The (100) surface of magnesium metasilicate (MgSiO3) (space group C2/m) (15.6 Å film) was studied in PBE+D3(BJ), where its VBM depth below vacuum equals 6.5 eV.
Experiment gives SiC (P63mc) a volume of 10.34 Å³/atom (diffraction). 2H-silicon carbide (space group P63mc) was studied in GGA-PBE, where its atomic volume equals 10 Å³ per atom.